Within PBEsol, BiCu3S3 (P212121) (remark: it relaxed far from the starting structure) is found to have an atomic volume of 17.6 Å3/atom. Experiment gives it a volume of 19.26 Å³/atom (diffraction).
Within LDA, NaCaB5O6(OH)6·5H2O (P-1) is found to have an atomic volume of 7.7 Å3/atom. In the lab, it shows a volume of 8.61 Å³/atom (diffraction).
Within MS2, CaMg2 (P63/mmc) is found to have an atomic volume of 28.1 Å3/atom. Experiment gives it a volume of 28.74 Å³/atom (293 K, diffraction).
Within vdW-DF-cx, CuNb3O8 (P21/c) is found to have an atomic volume of 11.5 Å3/atom. As measured, it has a volume of 11.67 Å³/atom (diffraction).
cuprous fluoride (F-43m) was studied in BLYP, where its atomic volume equals 15.1 Å3/atom.
Cu3SbSe4 (I-42m) was studied in optB88-vdW, where its atomic volume equals 23.4 Å3/atom. When it is measured, the volume is 22.59 Å³/atom (diffraction).
delta′-LiAl3 (Pm-3m) was studied in optB88-vdW, where its atomic volume equals 16.4 Å3/atom.
Within RPBE, defect chalcopyrite cadmium indium telluride is found to have an atomic volume of 39.8 Å3/atom. In the lab, it shows a volume of 34.10 Å³/atom (diffraction).
diamond (carbon) was studied in r2SCAN0, where its atomic volume equals 5.5 Å3/atom. Experimentally, it has a volume of 5.67 Å³/atom (diffraction).
mercury(II) fluoride (Fm-3m) was studied in revPBE+D3, where its atomic volume equals 15.0 Å3/atom. When HgF2 (Fm-3m) is measured, the volume is 14.17 Å³/atom (diffraction).
Within HSE06+D3, Pd2ZrSn (Fm-3m) is found to have an atomic volume of 17.0 Å3/atom.
uranium mononitride (Fm-3m) was studied in optB88-vdW, where its atomic volume equals 14.5 Å3/atom. Experimentally, it has a volume of 14.62 Å³/atom (diffraction).